DFT results

Within rVV10, trigonal Nb3Se2Te4 (P3m1, No. 156) (under 1 GPa pressure) is found to have a volume of 26.2 Å³ per atom.

rhombohedral Sc2SiS (R-3m, No. 166) was studied in DFT (r2SCAN), where its volume equals 19.3 Å³ per atom.

Within DFT-LDA, monoclinic YGaSi2O7 (C2, No. 5) is found to have a volume of 11.0 Å³ per atom.

triclinic AgZnInSe3 (P1, No. 1) was studied in DFT (r2SCAN), where its volume equals 26.2 Å³ per atom.

orthorhombic PbLaNaSeTe2 (Cmcm, No. 63) was studied in DFT (PBEsol), where its volume equals 30.2 Å³ per atom.

Within PET-OMat-S (machine-learned potential), CaScCuTe3 (P21/m) is found to have a volume of 27.6 Å³ per atom.

trigonal SnGe12Si3 (P3m1, No. 156) was studied in HISS, where its volume equals 22.6 Å³ per atom.

Within DFT-LDA, orthorhombic Ti3Zn2Ga (Cmmm, No. 65) is found to have a volume of 14.5 Å³ per atom.

1T-HfSe2 (biaxially strained by +0.75% in the (0001) plane) was studied in PET-OMat-S+D3(BJ) (machine-learned potential), where its volume equals 24.5 Å³ per atom.

Within DFT (PBEsol), orthorhombic FeMn2Pt2Ni4 (Immm, No. 71) (remark: not the ground state) is found to have a volume of 11.9 Å³ per atom.

In2Au3Sb5 (R3m) was studied in PET-OMAD-S (machine-learned potential), where its volume equals 30.7 Å³ per atom.

orthorhombic VNbC2 (Pmm2, No. 25) was studied in DFT-LDA, where its volume equals 10.1 Å³ per atom.

Within vdW-DF2, rock-salt CsF (Fm-3m, No. 225) (biaxially strained by +2.25% in the (001) plane) is found to have a volume of 29.1 Å³ per atom. Measurements on unstrained CsF (Fm-3m) find a volume of 27.11 Å³/atom (diffraction).

cubic Mg3Ga (Pm-3m, No. 221) was studied in DFT-LDA, where its volume equals 19.3 Å³ per atom.

Within Stillinger-Weber (force field), tetragonal Zn4SSe2Te (I-42m, No. 121) (-3% [001] uniaxial strain) is found to have a volume of 23.3 Å³ per atom.

orthorhombic LaNbO4 (Cmc21, No. 36) was studied in TM, where its volume equals 13.5 Å³ per atom. In experiments on LaNbO4 (C2/c), the volume is 13.85 Å³/atom (diffraction).

tetragonal Sc3Pd2Ni (P4/mmm, No. 123) was studied in MACE-MPA-0 (machine-learned potential), where its volume equals 17.4 Å³ per atom.

Within DFT (PBEsol), cubic CaGa2O4 (Fd-3m, No. 227) is found to have a volume of 11.8 Å³ per atom. As measured, CaGa2O4 (P21/c) has a volume of 13.29 Å³/atom (diffraction).

Within EAM (force field), tetragonal Ti2NiPd (P4mm, No. 99) (remark: doubtful: it relaxed to a cell whose proportions differ from the given one's by over 8%) is found to have a volume of 15.5 Å³ per atom.

monoclinic Ga4TeSe3 (Pm, No. 6) was studied in PET-OMAD-S+D3(BJ) (machine-learned potential), where its volume equals 24.2 Å³ per atom.

NiAs-type MgSe (P63/mmc, No. 194) (biaxially strained by -1.5% in the (0001) plane) was studied in HSE12, where its volume equals 19.8 Å³ per atom.

monoclinic Y3C2 (C2/m, No. 12) was studied in DFT (r2SCAN), where its volume equals 21.3 Å³ per atom.

hexagonal SrAuP (P-6m2, No. 187) was studied in DFT-LDA, where its volume equals 21.9 Å³ per atom.

Within DFT (r2SCAN), tetragonal NiSn2 (I4/mcm, No. 140) is found to have a volume of 18.8 Å³ per atom.